When Zr2SnC (P63/mmc) is measured, a = 3.358, c = 14.57 Å (211 MAX phase).
Task: estimate the revPBE+D3 result for zirconium tin carbide MAX phase.
Answer: lattice parameter a 3.318 Å and c-axis lattice parameter 14.574 Å

Task: estimate the BLYP result for beryllonite (sodium beryllium phosphate).
Answer: lattice parameter a 8.295 Å, lattice parameter b 7.961 Å, c-axis lattice parameter 16.660 Å and interaxial angle β 119.75 degrees

Experimentally, Al (Fm-3m) has a = 4.02 Å (fcc).
Q: What does r2SCANh give for Al (space group Fm-3m)?
A: The lattice parameter a is 3.985 Å.

Measurements on Ti2O3 (R-3c) find a = 5.155, c = 13.61 Å (corundum).
Task: estimate the RPBE result for corundum-type dititanium trioxide (space group R-3c, No. 167).
Answer: lattice parameter a 5.147 Å and c-axis lattice parameter 14.088 Å

When LiBO2 (P21/c) is measured, a = 5.853, b = 4.346 Å (monoclinic, infinite BO2 chains, single crystal, P2_1/c setting, single-crystal XRD, on the paper's own axes).
Q: What does BLYP give for monoclinic lithium metaborate?
A: The lattice parameter a is 5.675 Å, the lattice parameter b is 4.418 Å, the c-axis lattice parameter is 6.799 Å and the interaxial angle β is 108.93 degrees.

Measurements on Sn2S3 (Pnma) find a = 8.864, b = 3.747, c = 14.02 Å (diffraction, on the paper's own axes).
Q: What does BLYP give for ottemannite Sn2S3 (space group Pnma) (remark: it relaxed far from the starting structure)?
A: The lattice parameter a is 9.874 Å, the lattice parameter b is 3.875 Å and the c-axis lattice parameter is 20.623 Å.

In experiments on NbFe2 (P63/mmc), a = 4.82, c = 7.87 Å (MgZn2 type, inclusions in sintered Nd-Fe-B magnet).
Q: What does DFT (LDA) give for C14 Laves phase NbFe₂ (space group P6₃/mmc, No. 194)?
A: The lattice parameter a is 4.667 Å and the c-axis lattice parameter is 7.636 Å.

In the lab, Mg2Ge (Fm-3m) shows a = 6.38 Å (antifluorite, 298 K).
Q: What does r2SCAN+rVV10 give for antifluorite Mg2Ge (space group Fm-3m)?
A: The lattice parameter a is 6.352 Å.

As measured, AgSbO3 (Fd-3m) has a = 10.25 Å.
Task: estimate the DFT-HSE06 result for cubic pyrochlore silver metaantimonate.
Answer: lattice parameter a 10.295 Å

Measurements on La3CuGeSe7 (P63) find a = 10.62 Å (hexagonal).
Task: estimate the HSE06+D3 result for La₃CuGeSe₇ (space group P6₃, No. 173).
Answer: lattice parameter a 10.567 Å and c-axis lattice parameter 6.041 Å

When PrScO3 (Pnma) is measured, a = 5.78, b = 8.024, c = 5.607 Å (orthorhombic perovskite, Pnma setting, powder X-ray diffraction, on the paper's own axes).
Task: estimate the RPBE result for praseodymium scandium oxide (space group Pnma, No. 62).
Answer: lattice parameter a 5.896 Å, lattice parameter b 8.195 Å and c-axis lattice parameter 5.687 Å

Experiment gives Li2CdGeS4 (Pmn21) a = 7.737, b = 6.85, c = 6.369 Å (single crystal, 295 K, single-crystal X-ray diffraction, on the paper's own axes).
Q: What does DFT-PBEsol give for wurtzite-stannite Li₂CdGeS₄?
A: The lattice parameter a is 7.712 Å, the lattice parameter b is 6.816 Å and the c-axis lattice parameter is 6.364 Å.

In the lab, OsP2 (Pnnm) shows a = 5.101, b = 5.902, c = 2.918 Å (on the paper's own axes).
Q: What does vdW-DF-cx give for marcasite-type OsP2 (space group Pnnm)?
A: The lattice parameter a is 5.108 Å, the lattice parameter b is 5.908 Å and the c-axis lattice parameter is 2.923 Å.

Experiment gives Zr5Si3 (P63/mcm) a = 7.87, c = 5.547 Å (impurity-stabilised (C, N, B or O)).
Task: estimate the optB88-vdW result for Mn5Si3-type Zr5Si3 (space group P63/mcm).
Answer: lattice parameter a 8.005 Å and c-axis lattice parameter 5.575 Å

Task: estimate the r2SCAN+rVV10 result for FeTe₂O₅Br (space group P2₁/c, No. 14).
Answer: lattice parameter a 13.375 Å, lattice parameter b 6.589 Å, c-axis lattice parameter 14.234 Å and interaxial angle β 108.22 degrees

Task: estimate the SCAN result for TaPt₃ (space group P2₁/m, No. 11).
Answer: lattice parameter a 4.859 Å, lattice parameter b 5.514 Å, c-axis lattice parameter 9.261 Å and interaxial angle β 100.74 degrees

As measured, LuCo3 (R-3m) has a = 4.955, c = 24.101 Å (PuNi3 type, X-ray diffraction).
Q: What does DFT-PBE give for LuCo₃ (space group R-3m, No. 166)?
A: The lattice parameter a is 4.931 Å and the c-axis lattice parameter is 24.054 Å.

Experimentally, LaRu2 (Fd-3m) has a = 7.763 Å (diffraction).
Task: estimate the DFT-PBE result for cubic Laves phase LaRu₂.
Answer: lattice parameter a 7.712 Å

Experiment gives Rh2O3 (R-3c) a = 5.108, c = 13.81 Å (powder).
Task: estimate the revTPSS result for α-dirhodium trioxide.
Answer: lattice parameter a 5.141 Å and c-axis lattice parameter 13.930 Å

In experiments on CuSbS2 (Pnma), a = 6.018, b = 3.796, c = 14.495 Å (diffraction, on the paper's own axes).
Task: estimate the LAK result for chalcostibite copper antimony disulphide.
Answer: lattice parameter a 6.206 Å, lattice parameter b 3.859 Å and c-axis lattice parameter 15.438 Å

When PrLuSe3 (Cmcm) is measured, a = 4.005, b = 12.996, c = 9.865 Å (single crystal, 193 K, single-crystal X-ray diffraction, on the paper's own axes).
Task: estimate the HSEsol result for PrLuSe₃ (space group Cmcm, No. 63).
Answer: lattice parameter a 4.002 Å, lattice parameter b 12.976 Å and c-axis lattice parameter 9.857 Å

In the lab, KMnF3 (Pm-3m) shows a = 4.19 Å (perovskite, cubic or pseudocubic perovskite cell).
Q: What does r2SCAN+D3 give for cubic perovskite potassium trifluoromanganate?
A: The lattice parameter a is 4.174 Å.

Experimentally, MgI2 (P-3m1) has a = 4.14 Å (CdI2 type).
Task: estimate the DFT-HSE06 result for CdI2-type MgI2 (space group P-3m1).
Answer: lattice parameter a 4.176 Å and c-axis lattice parameter 7.612 Å

In the lab, BPO4 (I-4) shows a = 4.334 Å (high-cristobalite type).
Task: estimate the BEEF-vdW result for cristobalite-like boron orthophosphate.
Answer: lattice parameter a 4.398 Å and c-axis lattice parameter 6.706 Å

Measurements on Cu2MnAl (Fm-3m) find a = 5.949 Å (L21, 298 K).
Q: What does optB88-vdW give for Cu₂MnAl Heusler alloy?
A: The lattice parameter a is 5.923 Å.

In experiments on TlBiS2 (R-3m), a = 4.104, c = 21.93 Å (X-ray diffraction).
Task: estimate the r2SCAN+D3 result for TlBiS2 (space group R-3m).
Answer: lattice parameter a 4.095 Å and c-axis lattice parameter 22.115 Å

In experiments on K2S (Fm-3m), a = 7.39 Å (fluorite, X-ray diffraction).
Q: What does rVV10 give for K2S (space group Fm-3m)?
A: The lattice parameter a is 7.377 Å.

Experiment gives KH (Fm-3m) a = 5.71 Å (powder, 300 K).
Task: estimate the optB88-vdW result for potassium hydride (space group Fm-3m, No. 225).
Answer: lattice parameter a 5.600 Å

Q: What does r2SCAN+D3 give for Mn2Al3Si3O11(OH)3 (space group P21/m) (remark: D3 may have made this false)?
A: The lattice parameter a is 8.606 Å, the lattice parameter b is 5.728 Å, the c-axis lattice parameter is 9.644 Å and the interaxial angle β is 109.08 degrees.

In the lab, MoN (P63mc) shows a = 5.725, c = 5.608 Å (hexagonal, superstructure cell with doubled axes).
Q: What does MS2 give for δ-MoN (space group P63mc)?
A: The lattice parameter a is 5.712 Å and the c-axis lattice parameter is 5.631 Å.

When CuSiO3·H2O (R-3) is measured, a = 14.61, c = 7.8 Å (dioptase (phenacite type), 298 K, X-ray diffraction).
Task: estimate the revTPSS result for CuSiO₃·H₂O dioptase.
Answer: lattice parameter a 14.679 Å and c-axis lattice parameter 7.782 Å

As measured, Tl2O (R-3m) has a = 3.516, c = 37.84 Å (diffraction).
Task: estimate the SCAN result for dithallium oxide (space group R-3m, No. 166).
Answer: lattice parameter a 3.537 Å and c-axis lattice parameter 38.846 Å